DFT results

* Sc2AsTe in P63/mmc, spin-orbit: if heavy: the bands' velocities (r²SCAN, with PBEsol's spin-orbit correction) Drude plasma energy at the r2SCAN level, with any correction for the spin-orbit interaction 3.27 eV
* Sr4MnAs4 in P42/nmc, No. 137: r²SCAN, with independent particles film extinction coefficient at 365 nm 1.30, index of refraction of the film at 365 nm 2.62
* Cu4TeS3 in Pmn21, (010) surface: r²SCAN γ_surf 0.40 J m⁻²
* GdCrO3 in Pnma: r²SCAN+U K0 203 GPa
* La2Cu2In in P4/mbm, No. 127: r²SCAN mean atomic volume 24.3 Å³/atom; vs measured: volume = 24.39 Å³/atom (diffraction)
* Heusler MgPd2Sb: the Boltzmann equation for a metal (on r²SCAN's electron-phonon coupling, with PBEsol's spin-orbit correction) electron mean free path λ at 300 K (r2SCAN, with any SOC correction) 4.5 nm, r2SCAN electron-phonon resistivity at 300 K, SOC-corrected where applicable 31.32 micro-ohm cm, r2SCAN resistivity of a square wire of width 8 nm at 300 K, including any spin-orbit correction 48.6 micro-ohm cm, Drude relaxation time at 300 K 4.62 fs, maximum-to-minimum directional resistivity ratio from r2SCAN with any spin-orbit coupling correction 1.00, phonon-limited resistivity at 300 K along the most conductive direction (r2SCAN, with any spin-orbit correction) 31.32 micro-ohm cm
* BiIrS in P213: Boltzmann equation in r²SCAN+rVV10 proportion of κL due to wave-like phonon tunnelling at 300 K (Boltzmann equation, r2SCAN) 0.26 %, highest-to-lowest directional ratio of lattice thermal conductivity κl at 300 K obtained by solving the BTE with r2SCAN force constants 1.00, r2SCAN BTE phonon thermal conductivity κph in the direction of poorest heat conduction at 300 K 18.72 W/m·K, ⟨Γ/ω⟩ (phonon BTE, r2SCAN, 300 K) 0.25 %, BTE-calculated mean phonon thermal conductivity κph at 300 K using the r²SCAN functional 18.72 W/m·K
* AgAuTe4 in P2/c, (21-2) surface: r²SCAN+rVV10 γ_surf 0.47 J m⁻²
* Cu2Mg(PO4)2 in P1, No. 1: Boltzmann equation in r²SCAN+U (remark: without scattering by spins) lattice thermal conductivity anisotropy κ_max/κ_min at 300 K (r2SCAN+U, BTE) 1.78, minimum over directions of the lattice thermal conductivity κl at 300 K from Boltzmann transport using r2SCAN with a Hubbard U correction 4.28 W/m·K, r2SCAN+U direction-averaged lattice thermal conductivity κL at 300 K 6.17 W/m·K
* Na2AuP in Cmcm: r²SCAN's bands fitted to HSE06's (with spin-orbit coupling) Eg of the adopted band structure in HSE06 with spin-orbit interaction 0.67 eV
* PbSe3 in P21/m, No. 11: r²SCAN+rVV10 density 6.25 g/cm^3, energy above the convex hull of competing phases 93 meV atom⁻¹, cohesive energy 3.04 eV atom⁻¹
* MgHf3N4 in R-3m, No. 166: r²SCAN, quasi-harmonic to first order mean linear thermal expansion coefficient at 300 K from r2SCAN 8.1 ppm/K, r2SCAN average linear TEC in the range 300–1000 K 9.39 ppm/K, thermodynamic Gruneisen parameter γth at T = 300 K from the r2SCAN meta-GGA 1.92, thermal pressure coefficient αK_T at 300 K calculated with r²SCAN 5.49 MPa/K